First-principles data

Compound	Symmetry	System	experimental value	Method	Remark	Result
ReSnS2Se2	P3m1	biaxially strained by +1% in the (0001) plane	-	PBE+D3(BJ)	-	mean density of states in a window of roughly ±0.2 eV centred on E_F 0.419 states/eV per atom; E(ε) − E(0) 2.201 meV atom⁻¹; mean in-plane stress (negative in compression) 1.929 GPa
D03 triiron silicide	-	-	ordered moment = 1.2 μB (for Fe)	DFT (LDA)	-	mean density of states in a window of roughly ±0.2 eV centred on E_F 0.718 states/eV per atom; mean Fermi speed 2.657 10⁵ m/s; spin polarisation in the vicinity of the Fermi level -13.07 %; highest spin moment of any atom 2.587 μ_B
SnMn3O	R-3m	-	-	DFT (LDA)	doubtful: it includes the strain energy of another functional's geometry	heat of formation -0.23 eV per atom
Ga4CoTh	Cmcm	under uniaxial strain of -3% in the [001] direction	-	PET-OMat-S (machine-learned potential)	-	volume 17.9 Å³/atom
AlFeLa2O6	R-3	biaxially strained by +1.6% in the (0001) plane	-	DFT-PBEsol	doubtful: the cells may be in different spin or electronic states, so their differences needn't come from the stated change	volume 11.1 Å³/atom
Heusler Ni2MnSn	Fm-3m	-	saturation moment per atom = 1.02 μB	DFT-r2SCAN	-	magnetic moment per atom 1.11 μB/atom
MoTaB4	Pmmm	-	-	MACE-MPA-0 (machine-learned potential)	-	heat of formation -0.48 eV per atom
NbHf2O6	P-3m1	-	-	MACE-MPA-0 (machine-learned potential)	-	bulk modulus K 272 GPa
CuSrP	P6_3/mmc	-	-	DFT-PBEsol	-	volume 20.1 Å³/atom
L21 GaMnNi2	-	-	ordered moment = 2.27 μB (for Mn, 230 K, Mn on Mn site)	DFT-PBE	-	mean density of states in a window of roughly ±0.2 eV centred on E_F 0.674 states/eV per atom; mean Fermi speed 4.173 10⁵ m/s; spin polarisation in the vicinity of the Fermi level -32.07 %; highest spin moment of any atom 3.230 μ_B
Cu6Hg3As4S12	R3	-	-	DFT-PBE	doubtful: the gap is so narrow that the bands may be inverted	effective mass of electrons 0.08 m_0
AlNiAg	R3m	-	-	DFT-PBE	-	mean density of states in a window of roughly ±0.2 eV centred on E_F 0.502 states/eV per atom; mean Fermi speed 5.081 10⁵ m/s
MoHfN2	P-3m1	+1.6% biaxial strain parallel to (10-10), zero out-of-plane strain	-	DFT-r2SCAN	doubtful: the k-mesh, or the interpolation on it, may be too coarse	mean density of states in a window of roughly ±0.2 eV centred on E_F 0.276 states/eV per atom; mean Fermi speed 3.487 10⁵ m/s
platinum disulfide	P-3m1	-	-	DFT (LDA)	-	min. optical phonon freq. at Γ (imag. as negative) 294.4 1/cm
AsGaAlP3	Imm2	-	-	DFT-PBE	-	volume 22.3 Å³/atom
Pb4Sb2O	I4/mmm	-	-	DFT-PBE	-	heat of formation -0.24 eV per atom
Zr4HfCN4	R-3m	biaxially strained by +3% in the (11-20) plane	-	DFT (LDA)	-	length of lattice vector c 40.53 angstrom; density 8.319 g/cm3; average nearest-neighbor distance ⟨d_NN⟩ 2.270 angstrom; distance from zirconium to the closest atom in its first coordination shell 2.272 angstrom; longest Zr–X distance (X = first-shell neighbor) 2.385 angstrom; lattice strain perpendicular to the (11-20) planes -1.835 %
CuPt-ordered AlGaAs2	-	under uniaxial strain of -3% in the [1-100] direction	-	DFT-PBE	-	volume 23.4 Å³/atom
bismuth selenochloride	Pnma	3 GPa	-	DFT-PBE	doubtful: the cell's symmetry or starting geometry may have kept it from a lower structure; without LO-TO splitting	highest-frequency Γ mode without LO–TO splitting 242 1/cm
melonite (nickel ditelluride)	-	under uniaxial strain of -3% in the [0001] direction	-	DFT (LDA)	doubtful	E(ε) − E(0) 5.039 meV atom⁻¹
Ni3RuSi4	Pm	-	-	DFT-r2SCAN	-	mean density of states in a window of roughly ±0.2 eV centred on E_F 0.209 states/eV per atom
rhombohedral bismuth	R-3m	-	highest zone-centre phonon = 90 cm⁻¹ (rhombohedral, single crystal, 300 K, Raman scattering)	DFT-PBEsol	without LO-TO splitting	highest-frequency Γ mode without LO–TO splitting 97 1/cm
NbTa2N3	P-62m	-	-	revPBE	-	heat of formation -1.23 eV per atom
scandium tantalate	Pc	-	-	SevenNet-l3i5 (machine-learned potential)	without LO-TO splitting	highest-frequency Γ mode without LO–TO splitting 776 1/cm
Ni2GeSi	Pmn21	+3% biaxial strain in the (001) plane, other dimensions held	-	DFT-PBE	-	average nearest-neighbor distance ⟨d_NN⟩ 2.357 angstrom; distance from germanium to the closest atom in its first coordination shell 2.409 angstrom; longest Ge–X distance (X = first-shell neighbor) 2.888 angstrom
hcp Mg	P63/mmc	at 2 GPa	-	MEAM (force field)	-	min. optical phonon freq. at Γ (imag. as negative) 145.2 1/cm
bunsenite (nickel oxide)	-	biaxially strained by -1% in the (110) plane	unstrained NiO (Fm-3m): volume = 9.12 Å³/atom (diffraction)	DFT-PBE	-	volume 9.3 Å³/atom
Cd2STe	P3m1	1.5 GPa	-	PET-OMat-S (machine-learned potential)	-	volume 30.0 Å³/atom
TiMoN	Pmn2_1	-	-	PET-OMAD-S (machine-learned potential)	-	bulk modulus K 241 GPa
ZrTi2Hf2N5	R3m	-	-	PET-MAD-S 1.6 (machine-learned potential)	-	bulk modulus K 233 GPa
TlBPAs	R3m	in the unit cell of InBPAs	-	DFT-r2SCAN	-	N(E_F) 0.076 states/eV per atom
Nb2TaC3	P3m1	in the unit cell of TaNb2N3	-	DFT-PBEsol	doubtful: the average over energy may be far from the value at the Fermi level itself, and can even change the other way	mean density of states in a window of roughly ±0.4 eV centred on E_F 0.638 states/eV per atom